Calculated properties

According to r²SCAN, O_F (3-fold site) in orthorhombic KCd2F5 [#71] (1 in every 20 substituted) has a lattice constant a of 3.484 Å, a b-axis lattice constant of 5.700 Å, a cell length c of 11.83 Å, a mean dopant–neighbour distance over the 3 closest atoms of 2.258 Å and an atomic volume change ΔΩ/Ω_0 of 0.614 %. According to HSE, monoclinic Cd2SnZn2Te5 [#8] has a lattice constant a of 8.016 Å, a b-axis lattice constant of 23.14 Å and a cell length c of 4.506 Å. At the r²SCAN level, Li_Mg in orthorhombic MgW2O6 [#31] (1 in every 4 substituted) shows a lattice constant a of 7.461 Å, a b-axis lattice constant of 5.362 Å, a cell length c of 5.154 Å, a mean dopant–neighbour distance over the 6 closest atoms of 2.340 Å and an atomic volume change ΔΩ/Ω_0 of -0.233 %. According to GGA-PBEsol, Cd_W in tetragonal tungsten trioxide [#130] (1 in every 8 substituted) has a lattice constant a of 5.434 Å, a cell length c of 7.657 Å, a mean dopant–neighbour distance over the 5 closest atoms of 2.133 Å and an atomic volume change ΔΩ/Ω_0 of 4.280 %. According to r²SCAN, Mg2Pb5S4Se3 [Cm] has a lattice constant a of 7.136 Å, a b-axis lattice constant of 4.120 Å and a cell length c of 24.17 Å. According to r²SCAN, hexagonal Ca2Mg6Y [#191] has a lattice constant a of 9.142 Å, a cell length c of 3.481 Å, a ρ of 2.075 g/cm3, an average distance from each atom to its closest neighbor of 3.167 Å and a closest atom–atom distance of 3.011 Å. At the GGA-PBEsol level, tetragonal FeNiAu2 [#99] shows a lattice constant a of 2.760 Å and a cell length c of 7.377 Å. According to r²SCAN, K_Ba (site 1 of 2) in trigonal Ba3Fe2ZnO9 [#164] (1 in every 6 substituted) has a lattice constant a of 5.571 Å, a cell length c of 6.834 Å, a mean dopant–neighbour distance over the 12 closest atoms of 2.777 Å and an atomic volume change ΔΩ/Ω_0 of -0.928 %. According to HSE, wolframite-type scandium tantalate [#13] has a lattice constant a of 4.801 Å, a b-axis lattice constant of 5.686 Å, a cell length c of 5.109 Å, a ρ of 6.906 g/cm3, an average distance from each atom to its closest neighbor of 1.951 Å and a lattice angle β of the conventional cell of 91.44 degrees. According to r²SCAN, In substituting for Hg in stannite Cu2HgGeS4 [I-42m] (1 in 4) has a lattice constant a of 5.548 Å, a cell length c of 10.43 Å, a mean dopant–neighbour distance over the 4 closest atoms of 2.541 Å and an atomic volume change ΔΩ/Ω_0 of 0.870 %. At the r²SCAN level, tetragonal Ag2CuPTe4 [#82] shows a lattice constant a of 6.309 Å and a cell length c of 11.55 Å. At the r²SCAN level, trigonal MgCuAs [#156] shows a lattice constant a of 4.142 Å and a cell length c of 7.446 Å. At the r²SCAN level, Cd_Ga in tetragonal CaAg2Ga2 [#139] (1 in every 18 substituted) shows a lattice constant a of 4.411 Å, a cell length c of 10.63 Å, a mean dopant–neighbour distance over the 5 closest atoms of 2.727 Å and an atomic volume change ΔΩ/Ω_0 of 0.930 %. According to r²SCAN, Cu_Ca in cubic Ca3PBr3 [#221] (8.33% Cu-doped) has a lattice constant a of 5.823 Å, a mean dopant–neighbour distance over the 6 closest atoms of 2.815 Å and an atomic volume change ΔΩ/Ω_0 of -2.131 %. At the r²SCAN level, tetragonal Ca2PdPtIn12 [#139] (remark: doubtful: the k-mesh, or the interpolation on it, may be too coarse) shows a lattice constant a of 6.537 Å and a cell length c of 19.02 Å. At the r²SCAN level, Zn_Ga in tetragonal Y2GaSi2 [#127] (1 in every 6 substituted) shows a lattice constant a of 6.941 Å, a cell length c of 4.246 Å, a mean dopant–neighbour distance over the 4 closest atoms of 2.723 Å and an atomic volume change ΔΩ/Ω_0 of -0.562 %. At the r²SCAN level, hexagonal Mg2RhGa [#194] shows a lattice constant a of 4.322 Å and a cell length c of 8.641 Å. At the GGA-PBEsol level, a (111) thin film of YbSn3 (≈11-Å-thick layer) shows a lattice constant a of 6.547 Å, an average distance from each atom to its closest neighbor of 3.200 Å and a geometric thickness (center to center of the outermost atoms) of 8.008 Å. According to r²SCAN, O_N in cubic Mo3Ni2N [#213] (1 in every 4 substituted) has a lattice constant a of 6.611 Å, a mean dopant–neighbour distance over the 6 closest atoms of 2.100 Å and an atomic volume change ΔΩ/Ω_0 of 0.077 %. According to r²SCAN, rhombohedral K2InBiCl6 [#146] has a lattice constant a of 7.708 Å and a cell length c of 19.85 Å. According to r²SCAN, Zr_Y (20-fold site) in rhombohedral Y3Ag2Al7 [#166] (8.33% Zr-doped) has a lattice constant a of 5.523 Å, a cell length c of 26.16 Å, a mean dopant–neighbour distance over the 20 closest atoms of 3.413 Å and an atomic volume change ΔΩ/Ω_0 of -0.808 %. According to r²SCAN, Ga3N2As [P63mc] has a lattice constant a of 3.435 Å and a cell length c of 17.25 Å. According to r²SCAN, Fe substituting for Ru in NbRuNiAl [F-43m] (1 in 8) has a lattice constant a of 6.080 Å, a mean dopant–neighbour distance over the 8 closest atoms of 2.594 Å and an atomic volume change ΔΩ/Ω_0 of 0.045 %. According to r²SCAN, monoclinic BaAl4O7 [#15] has a lattice constant a of 13.20 Å, a b-axis lattice constant of 9.246 Å, a cell length c of 5.614 Å and a lattice angle β of the conventional cell of 104.5 degrees. According to r2SCAN+D3(BJ), ZrS3 [P21/m] has a lattice constant a of 5.138 Å, a b-axis lattice constant of 3.633 Å and a cell length c of 8.993 Å. As measured, it has a = 5.12, b = 3.62, c = 8.98 Å (powder X-ray diffraction, on the paper's own axes). According to r²SCAN, Sn substituting for Sc (site 4 of 4) in YSc4AlN6 [Pm] (1 in 16) has a lattice constant a of 4.555 Å, a b-axis lattice constant of 4.555 Å, a cell length c of 7.073 Å, a mean dopant–neighbour distance over the 6 closest atoms of 2.253 Å and an atomic volume change ΔΩ/Ω_0 of 0.075 %. According to r²SCAN, Bi substituting for Ga in wurtzite GaAs [P63mc] (1 in 18) has a lattice constant a of 4.029 Å, a cell length c of 6.662 Å, a mean dopant–neighbour distance over the 4 closest atoms of 2.795 Å and an atomic volume change ΔΩ/Ω_0 of 2.931 %. According to r²SCAN, Ge substituting for As (next to 2 Al and 2 Ga) in Ga3AlAs4 [P-4m2] (1 in 16) has a lattice constant a of 4.002 Å, a cell length c of 11.41 Å, a mean dopant–neighbour distance over the 4 closest atoms of 2.445 Å and an atomic volume change ΔΩ/Ω_0 of 0.195 %. At the HSE level, Hg2Zn3S4Se [I-4m2] shows a lattice constant a of 3.997 Å, a cell length c of 28.60 Å, a ρ of 5.846 g/cm3, an average distance from each atom to its closest neighbor of 2.416 Å and a closest atom–atom distance of 2.370 Å. According to r²SCAN, Mn_Ni (next to 2 Cr, 8 Ni and 2 Sb) in tetragonal CrNi6Sb [#123] (1 in every 24 substituted) has a lattice constant a of 3.648 Å, a cell length c of 7.227 Å, a mean dopant–neighbour distance over the 12 closest atoms of 2.599 Å and an atomic volume change ΔΩ/Ω_0 of 2.106 %. At the r²SCAN level, Ag2Cu2Al3 [R3m] shows a lattice constant a of 2.834 Å and a cell length c of 45.08 Å. At the r²SCAN level, As_P (8-fold site) in orthorhombic Sc3P2 [#62] (6.25% As-doped) shows a lattice constant a of 6.959 Å, a b-axis lattice constant of 3.782 Å, a cell length c of 14.44 Å, a mean dopant–neighbour distance over the 8 closest atoms of 2.804 Å and an atomic volume change ΔΩ/Ω_0 of 0.519 %.